Calculated properties

Within PBEsol, In₂Ba₃O₆(101) surface (I4/mmm) (8.2 Å thick) is found to have a calculated bandgap of 1.14 eV. Experimentally, bulk In2Ba3O6 (tetragonal, I4/mmm) has a band gap of 2.8 eV (powder). ordered Sb₂Te₁.₅Se₁.₅(010) surface (Cm) (6.2 Å thick) was studied in LDA, where its calculated bandgap equals 0.28 eV. Experiment gives bulk Sb2Te1.5Se1.5 (alloy) an optical gap of 0.09 eV (optical properties). Within LDA, an isolated sheet of r-boron nitride (R3m) (1-layer) is found to have a calculated bandgap of 4.60 eV. In experiments on BN (R3m), the optical gap is 6.15 eV (film, 1 layer, 4 K, deep-UV reflectance contrast). hexagonal trisodium bismuthide(101̄0) surface (P6₃/mmc) (9.4 Å thick) was studied in PBEsol, where its calculated bandgap equals 0.00 eV. Experimentally, Na3Bi (monolayer (single triple layer), (001) oriented, P63/mmc) has a band gap of 0.44 eV (monolayer, film, 5 K, scanning tunnelling spectroscopy). CdBaSbF(100) surface (P4/nmm) (9.3 Å thick) was studied in HSE06@PBE, where its calculated bandgap equals 1.28 eV. ordered Cs₀.₅K₀.₅GeI₃ (R3m) was studied in r²SCAN, where its calculated bandgap equals 1.20 eV. Sn₂Si₃Ge (Cm) was studied in HSE06, where its calculated bandgap equals 0.59 eV. An isolated sheet of BiSb₃Se₃Te₃ (Pm) (2 layers thick) was studied in HSE06@PBE, where its calculated bandgap equals 0.59 eV. An isolated sheet of MoTe₄Br (P1̄) (1-layer) was studied in HSE06@PBE, where its calculated bandgap equals 1.56 eV. Al₂InP₃(112̄0) surface (P3m1) (6.0 Å thick) was studied in HSE06@PBE, where its calculated bandgap equals 1.34 eV. Within PBE, GeSi₂N₄(010) surface (P2₁/m) (4.5 Å thick) is found to have a calculated bandgap of 0.73 eV. Within PBEsol, the (110) surface of Cs2NiO2 (I4/mmm) (6.2 Å film) is found to have a calculated bandgap of 1.14 eV. β-quartz silicon(IV) oxide was studied in HSE06, where its calculated bandgap equals 7.43 eV. When SiO2 (phase not stated) is measured, the band gap is 9.0 eV (300 K). Within PBEsol, niobium(IV) sulfide(100) surface (P4₂/mnm) (9.0 Å thick) is found to have a calculated bandgap of 0.00 eV. Measurements on bulk NbS2 (phase not stated) find a band gap of 0 eV (a metal, no gap). Within PBEsol, L11 NiCu (R3̄m) is found to have a calculated bandgap of 0.00 eV. Within HSE06@PBE, B1 zinc monoxide(001) surface (10.7 Å thick) is found to have a calculated bandgap of 2.54 eV. When bulk ZnO (phase not stated) is measured, the band gap is 3.2 eV (probably optical gap). Within PBE0@PBE, HfSr₂O₄ (Pbam) is found to have a calculated bandgap of 5.85 eV. Within GW (G0W0 from PBE), CuPt-ordered Ga2PAs (R3m) is found to have a calculated bandgap of 1.60 eV. Experiment gives Ga2PAs (alloy, F-43m) a band gap of 2.0 eV (300 K). A (112̄0)-oriented film of lanthanum lutetium oxide (thickness ≈ 8 Å, indices referred to the ordered cell, Y substituted for the outermost La) was studied in HSE06@PBE, where its calculated bandgap equals 4.18 eV. ordered Hf₀.₅Ti₀.₅O₂(100) surface (I4̄m2) (5.8 Å thick) was studied in PBEsol, where its calculated bandgap equals 2.62 eV. Experimentally, Hf0.5Ti0.5O2 (orthorhombic, Pbcn) has an optical gap of 3.42 eV (nanostructure, nanocrystalline sputtered film, allowed indirect transition, optical transmission). BiInAuNi₂ (P3m1) was studied in LDA, where its calculated bandgap equals 0.00 eV. B1 barium monoselenide was studied in WC, where its calculated bandgap equals 1.88 eV. In experiments on it, the band gap is 3.7 eV. Within revPBE+D3(BJ), cubic indium mononitride(110) surface (5.3 Å thick) is found to have a calculated bandgap of 0.63 eV. In experiments on bulk InN (zincblende, F-43m), the band gap is 0.61 eV (direct). Within PBE, CuSrSb (P6₃/mmc) is found to have a calculated bandgap of 0.00 eV.